Calculations on magnesium metasilicate (MgSiO3) (C2/m, no. 12) (biaxially strained by +1.5% in the (100) plane) with LDA yield an average volume per atom of 9.9 A^3/atom. In the lab, unstrained MgSiO3 (Pbca) shows a volume of 10.39 Å³/atom (diffraction). With PBE, we obtain for MnFeCo (I4mm) (-1% uniaxial strain along [100]) a D(E) averaged from about 0.2 eV below to about 0.2 eV above EF of 1.165 states/eV per atom, an average Fermi velocity of 2.788 10⁵ m/s, an electron spin polarization in an energy window around EF of 36.00 % and a largest atomic spin magnetic moment of 2.357 Bohr magnetons. With PBEsol, we obtain for hexagonal tungsten silicide a total energy with respect to the MoSi2 structure type of 67.35 meV per atom. Calculations on monoclinic strontium zinc tungstate (biaxially strained by -2% in the (001) plane) with HSE06@PBE (remark: doubtful: the step to a band edge, which was taken from another method's bands, may not hold here) yield a theoretical Eg of 4.88 eV.